Simulation summary

| Compound | Space group | Theory | Cell volume per atom [A^3/atom] | measured |
|---|---|---|---|---|
| antiferrodistortive strontium titanium oxide | - | PET-OMAD-S (machine-learned potential) | 12 | volume = 11.84 Å³/atom (diffraction) |
| Ge$_2$Sc$_2$SeTe$_4$ | Cm | r²SCAN+rVV10 | 28 | - |
| TiSiN$_2$O | Cc | GGA-PBEsol | 14 | - |
| Mg$_2$Sb$_3$ | P$\bar{3}$m1 | PET-MAD-S 1.6 (machine-learned potential) | 28 | - |
| niobium diarsenide (NbAs$_2$) | C2/m | PET-OMat-S+D3(BJ) (machine-learned potential) | 18 | volume = 18.01 Å³/atom (295 K, diffraction) |
| gadolinium orthogallate (GdGaO$_3$) | C2/m | GGA-PBEsol | 14 | - |
| LaYSc2O6 | I-42m | GGA-PBEsol | 13 | - |
| corundum-type gallia | - | MACE-MPA-0 (machine-learned potential) | 10 | Ga2O3 (C2/m): volume = 10.44 Å³/atom (273 K, diffraction) |
| calcium metavanadate (CaV$_2$O$_6$) | C2/m | GGA-PBE | 16 | - |
| ordered In$_{0.5}$Al$_{0.5}$N | I$\bar{4}$2d | GGA-PBEsol | 13 | - |
| ordered Ga$_{0.8}$Al$_{0.2}$P$_{0.2}$As$_{0.8}$ | Cm | GGA-PBEsol | 22 | - |
| Pb$_3$CdSe$_4$ | Pm$\bar{3}$m | PET-OMAD-S (machine-learned potential) | 27 | - |
| dhcp aluminium | - | PET-OMat-S (machine-learned potential) | 16 | Al (Fm-3m): volume = 16.60 Å³/atom (diffraction) |
| zinc-blende gallium monophosphide | - | GGA-PBEsol | 20 | volume = 20.24 Å³/atom (diffraction) |
| Ag4SO | P-43m | MACE-MPA-0 (machine-learned potential) | 23 | - |
| AlBeB | F$\bar{4}$3m | PET-OMat-S (machine-learned potential) | 10 | - |
| Sn4Te3Se | Pm-3m | GGA-PBE | 32 | - |
| ordered Sn$_{0.5}$Si$_{0.5}$C | P$\bar{4}$m2 | LAK | 13 | - |
| Pb | Fm-3m | PET-MAD-S 1.6 (machine-learned potential) | 31 | volume = 30.32 Å³/atom (diffraction) |
| zinc-blende aluminium arsenide | - | r²SCAN | 23 | volume = 22.67 Å³/atom (diffraction) |
| mercurous sulphate (Hg$_2$SO$_4$) | P2/c | rev-vdW-DF2 | 17 | volume = 16.59 Å³/atom (295 K, diffraction) |
| MnS2 | Pa-3 | GGA-PBEsol | 13 | - |
| NbTiO$_4$ | I$\bar{4}$m2 | GGA-PBE | 13 | - |
| ScInGe2O7 | C2 | r²SCAN | 13 | - |
| trigonal tellurium | - | PBE+D3(BJ) | 33 | volume = 33.94 Å³/atom (diffraction) |
| alpha-cristobalite germanium oxide | P4$_1$2$_1$2 | GGA-PBEsol | 15 | GeO2 (P42/mnm): volume = 9.20 Å³/atom (diffraction) |
| zinc gallium sulfide (ZnGa$_2$S$_4$) | R$\bar{3}$m | PBE+D3(BJ) | 20 | - |
| dizirconium silicide (Zr$_2$Si) | I4/mcm | PET-OMat-S (machine-learned potential) | 19 | volume = 19.39 Å³/atom (diffraction) |
| NbTaC | P3m1 | PET-MAD-S 1.6 (machine-learned potential) | 14 | - |
| ordered Ga$_{0.25}$Al$_{0.75}$Sb | R3m | GGA-PBE | 30 | - |
| InZr$_3$N$_4$ | Pm$\bar{3}$m | PET-MAD-S 1.6 (machine-learned potential) | 12 | - |
| In4AlGaP4As2 | C222, #21 | GGA-PBE | 25 | - |